MgAl3B8 in P6/mmm, nonmagnetic calculation; r²SCAN; bulk modulus: 191 GPa
GdCmCd4 in P6/mmm; r²SCAN; bulk modulus: 56 GPa
InAs2Se6 in C2/c; r²SCAN+rVV10; bulk modulus: 15 GPa
Li2BeSnTe4 in Pc; r²SCAN+rVV10; bulk modulus: 30 GPa
LiMn3Ge2Te6 in R-3m; r²SCAN; bulk modulus: 45 GPa
CuPdO2 in Pmna; r²SCAN+U; bulk modulus: 173 GPa
LaB in Cmcm; r²SCAN+rVV10; bulk modulus: 50 GPa
Cd3Ga2Si2As4S4 in P-4; r²SCAN; bulk modulus: 46 GPa
Sr3PdO4 in Pnma; r²SCAN+rVV10; bulk modulus: 98 GPa
ThIrH in P-6m2; r²SCAN; bulk modulus: 120 GPa
Ga3Rh5O12 in R3; r²SCAN; bulk modulus: 241 GPa
Cd2ZnAsI3 in Pm; r²SCAN+rVV10; bulk modulus: 21 GPa
Na2Zn11Al6 in R-3m; GGA-PBEsol; bulk modulus: 66 GPa
Co3(C2O4)(SeO3)2 in C2/m; r²SCAN+U; bulk modulus: 73 GPa
TaNb2O3 in P4/mmm; r²SCAN; bulk modulus: 268 GPa
VN in P63mc; r²SCAN; bulk modulus: 245 GPa [lab value: VN (Fm-3m): bulk modulus = 267.7 GPa (film, from elastic constants measured by line-focus acoustic microscopy)]
BaMg2WN4 in P3121; r²SCAN; bulk modulus: 111 GPa
LaIn(BO3)2 in R-3; r²SCAN; bulk modulus: 145 GPa
CaAl3 in P6_3/mmc; r²SCAN; bulk modulus: 63 GPa
LaBeSi in P6_3/mmc; r²SCAN; bulk modulus: 83 GPa
Sc3B4O in P6_3/mmc; r²SCAN; bulk modulus: 194 GPa
Ag4Co3IrO8 in R-3m; r²SCAN+U; bulk modulus: 179 GPa
CuRe2O6 in Immm; r²SCAN; bulk modulus: 215 GPa
Sn3SbAs2 in P-3m1; r²SCAN+rVV10; bulk modulus: 69 GPa